LDA predicts that CdSiBi2 (P3m1) has an average Fermi velocity of 4.333 10⁵ m/s.
PBE gives Ni3Au5 (P4mm) a ΔEf of 0.05 eV per atom.
PET-OMat-S (machine-learned potential) predicts that RuCoRh (I4mm) has an atomic volume of 12.9 A^3/atom.
SevenNet-l3i5 (machine-learned potential) gives cubic Cs2NaAlCl6 (No. 225) (ε_biax = -3% in the (001) plane) an atomic volume of 27.7 A^3/atom.
PBE predicts that ScInN2 (Fd-3m) has a mass density of 6.360 g cm⁻³, an average nearest-neighbor distance of 2.286 Å and a lattice parameter a of 9.223 Å.
PBEsol predicts that trigonal CdHgZn2Se4 (No. 156) (ε_biax = +3% in the (0001) plane) has an atomic volume of 26.4 A^3/atom.
PBEsol gives orthorhombic AuSn2Sb2 (No. 21) an atomic volume of 25.4 A^3/atom.
PBE predicts that TiSi2O6 (C222) (remark: doubtful) has an electron band mass of 3.41 m_e.
LAK gives trigonal RhPt2Ni (No. 156) an electronic density of states near the Fermi level (within about 0.2 eV) of 0.750 states/eV per atom, an average Fermi velocity of 4.531 10⁵ m/s, a spin polarisation in the vicinity of the Fermi level of -50.53 % and a largest local magnetic moment (spin contribution) of 1.231 μB.
r2SCAN gives Sr2MgWO6 (I4/m) (remark: doubtful) a directional harmonic mean hole mass ⟨1/mh*⟩⁻¹ of 1.868 m_e.
PBEsol gives orthorhombic K3Ca2SbO6 (No. 70) (applied [001]–[010] shear of +3.38%) an average nearest-neighbor distance of 2.238 Å, a minimum distance from K to its nearest neighbors of 2.584 Å and a distance from K to its farthest first-shell neighbor of 2.851 Å.
LDA predicts that MgZn4S4Se (R3m) (+0.75% uniaxial strain along [1-100]) has a lattice parameter a of 3.843 Å, a unit-cell edge length c of 47.02 Å, a mass density of 4.106 g cm⁻³, an average nearest-neighbor distance of 2.321 Å, a minimum distance from Zn to its nearest neighbors of 2.296 Å and a distance from Zn to its farthest first-shell neighbor of 2.411 Å.
RPBE gives bcc Sb an atomic volume of 27.9 A^3/atom. In the lab, Sb (R-3m) shows a volume of 29.99 Å³/atom (78 K, diffraction).
SevenNet-0 (machine-learned potential) predicts that rhombohedral Co4GeSi3 (No. 146) (under 8 GPa) has an atomic volume of 10.8 A^3/atom.
HSE06 gives zinc-blende ZnS (biaxially strained by -3.6% in the (001) plane, cell otherwise fixed) a computed band gap Eg of 3.78 eV. As measured, unstrained ZnS (sphalerite, F-43m) has a band gap of 3.6 eV (at Γ).
optB88-vdW predicts that tetragonal Li2ZnSnS4 (No. 121) (remark: doubtful: it includes the strain energy of another functional's geometry) has a ΔEf of -1.06 eV per atom.
r2SCAN+D3(BJ) predicts that orthorhombic Ta2WMoS8 (No. 25) has a ΔEf of -1.13 eV per atom.
HSE06@PBE gives tetragonal ZnSn3O4 (No. 99) (under 3 GPa) a computed lowest direct bandgap of 2.235 eV.
PBE gives ferroelectric LiNbO3 (+1.6% [11-20] uniaxial strain) an atomic volume of 11.0 A^3/atom. As measured, unstrained LiNbO3 (R3c) has a volume of 10.62 Å³/atom (293 K, diffraction).
HSE06@PBE gives GeSi5N8 (Pm) (+2.4% biaxial strain in the (010) plane) a computed lowest direct bandgap of 5.405 eV.
PBEsol gives cubic SrCd (No. 221) a lattice parameter a of 3.979 Å, a mass density of 5.273 g cm⁻³ and an average nearest-neighbor distance of 3.446 Å. In the lab, it shows a = 4.003 Å (cubic).
vdW-DF-cx gives monoclinic CdHgS2 (No. 8) an atomic volume of 25.7 A^3/atom.
PBE gives In3PSb2 (I-4m2) a GH of 21.75 GPa, a VRH-averaged elastic modulus E of 55.73 GPa, a single-crystal elastic constant C11 of 75.93 GPa, a single-crystal elastic constant C12 of 19.43 GPa, a single-crystal elastic constant C13 of 32.26 GPa and a single-crystal elastic constant C33 of 61.90 GPa.
LDA predicts that C (Fd-3m) (-2% biaxial strain in the (001) plane) has a softest optical mode frequency at q = 0 (negative if unstable) of 1372 cm^-1.